DFT results

1. ordered Cd<sub>0.75</sub>Zn<sub>0.25</sub>Te<sub>0.75</sub>Se<sub>0.25</sub> (Amm2, No. 38): DFT (r2SCAN) density ρ 5.626 g cm⁻³, mean nearest-neighbor separation 2.660 Å, a 4.477 Å, unit-cell edge length b 8.975 Å, cell length c 12.70 Å, average distance d<sub>avg</sub> from Te to the 4 nearest atoms 2.772 Å
2. Cu1 Ni2 (P-3m1, No. 164), (11-20) slab, 5.0 Å thick film: MEAM (force field) γ<sub>surf</sub> 1.8 J/m2
3. willemite-II Si<sub>3</sub>N<sub>4</sub>, O substitutional on N, x_O = 6.25%: DFT (PBEsol) a 6.473 Å, average distance from the dopant site to its 3 nearest neighbors 1.819 Å, volumetric strain based on volume per atom 0.715 %
4. HgZnS2 (R3m), (11-20) surface, 4.0 Å film: HSE06@PBE calculated direct gap E<sub>g</sub>,dir 2.818 eV
5. ordered In<sub>0.5</sub>Ga<sub>0.5</sub>P<sub>0.5</sub>As<sub>0.5</sub> (R3m, No. 160), (11-20) slab, 4.1 Å thick film: HSE06@PBE conduction band minimum below the vacuum level 3.3 eV
6. Sn (Fm-3m, No. 225), (110) slab, 8.4 Å thick film: DFT (LDA) γ<sub>surf</sub> 0.5 J/m2; vs expt.: Sn (phase not stated): mean surface energy = 0.685 J/m² (at high temperature, zero creep)
7. Br3 Cs2 I1 Pt1 (Amm2, No. 38), Te substitutional on I, 1 in every 4 substituted: r²SCAN+D3(BJ)-ATM (remark: doubtful: it includes the strain energy of another functional's geometry) ΔE<sub>sub</sub> 1.8 eV
8. Ge1 N4 Sn2 (P2<sub>1</sub>/m, No. 11), (010) slab, 8.3 Å thick film: DFT (PBEsol) E<sub>vac</sub> − E<sub>VBM</sub> 5.7 eV
9. Al1 O3 Sc1 (R3c, No. 161): rigid-ion Morse (force field) C<sub>44</sub> 95.62 GPa, isotropic Poisson ratio (VRH) 0.285, longitudinal sound speed in the polycrystalline material 9.433 km/s, transverse elastic wave velocity in the polycrystal 5.174 km/s, θ<sub>D</sub> from the mean sound velocity 796.0 K; vs expt.: Al1 O3 Sc1 (Pnma): transverse speed of sound = 4.86 km/s (polycrystal, bulk density 4.15 g/cm3); Al1 O3 Sc1 (perovskite, Pnma): longitudinal speed of sound = 10.08 km/s (isotropic aggregate value)
10. Sc3Al2N5 (C2/m), neutral N vacancy (site 1 of 3), 30-atom cell, from the pure elements: DFT (LDA) (remark: doubtful: it includes the strain energy of another functional's geometry) defect formation enthalpy ΔH<sub>f</sub> 4.1 eV
11. γ-HMnO2 (P21/c): DFT (r2SCAN) a 5.286 Å, unit-cell edge length b 5.272 Å, cell length c 5.328 Å; vs expt.: a = 5.3, b = 5.278, c = 5.307 Å (on the paper's own axes)
12. ordered CdS<sub>0.5</sub>Se<sub>0.5</sub> (P3m1, No. 156), (11-20) slab, 10.5 Å thick film: DFT (PBEsol) conduction band minimum below the vacuum level 4.4 eV
13. Mo1 Se1 Te1 (Pmma, No. 51): PBE+D3(BJ) E<sub>form</sub> -0.5 eV atom⁻¹
14. Fe1 Ni1 Pt3 Y1 (P-6m2, No. 187): DFT (PBEsol) E<sub>form</sub> -0.5 eV atom⁻¹
15. Pb1 S2 Sn1 (Amm2, No. 38), (010) slab, 6.2 Å thick film: DFT (r2SCAN) γ<sub>surf</sub> 0.5 J/m2
16. Li7 Sn2 (Cmmm, No. 65), neutral Li-on-Sn antisite (next to 13 Li and 1 Sn), lithium-rich, 36 atoms/cell: LAK (remark: doubtful: it includes the strain energy of another functional's geometry) defect formation enthalpy ΔH<sub>f</sub> -0.1 eV
17. S2 Se2 V1 W1 (P3m1, No. 156), neutral Se vacancy (next to 3 W), 24-atom cell, μ<sub>i</sub> = μ<sub>i</sub>(pure element): DFT (PBE) (remark: doubtful: it includes the strain energy of another functional's geometry) defect formation enthalpy ΔH<sub>f</sub> 2.4 eV
18. As2 In3 Sb1 (I-4m2, No. 119), neutral As vacancy, 30-atom cell, μ<sub>i</sub> = μ<sub>i</sub>(pure element): DFT (PBEsol) (remark: doubtful) defect formation enthalpy ΔH<sub>f</sub> 2.4 eV
19. TaMoSe4 (Cm), sheet, 2 layers: PBE+D3(BJ) E<sub>vac</sub> − E<sub>F</sub> 5.4 eV
20. Mo1 N1 (P6<sub>3</sub>/mmc, No. 194), (11-20) slab, 7.1 Å thick film: PET-OMat-S (machine-learned potential) γ<sub>surf</sub> 2.1 J/m2
21. Sb3 Sc1 Se2 Te4, neutral Te-on-Se antisite (3-fold site) in a sheet, cell size N<sub>atoms</sub> = 20: DFT (PBE) (remark: doubtful) E<sub>vac</sub> − E<sub>VBM</sub> 4.8 eV
22. B2 PdCu: DFT (PBEsol) calculated VBM–CBM gap 0.0 eV; vs expt.: band gap = 0 eV (metallic, no gap)
23. NiAs-type CrTe: DFT (LDA) density of states within about 0.4 eV of the Fermi energy 0.814 states/eV per atom, spin polarisation in the vicinity of the Fermi level 17.12 %, maximum spin magnetic moment on a single atom 3.067 Bohr magnetons; vs expt.: ordered moment = 2.45 μB (NiAs type, for Cr)
24. ordered Sc<sub>0.5</sub>In<sub>0.25</sub>Al<sub>0.25</sub>N (P3m1, No. 156), (11-20) slab, 6.9 Å thick film: DFT (PBE) E<sub>vac</sub> − E<sub>VBM</sub> 4.5 eV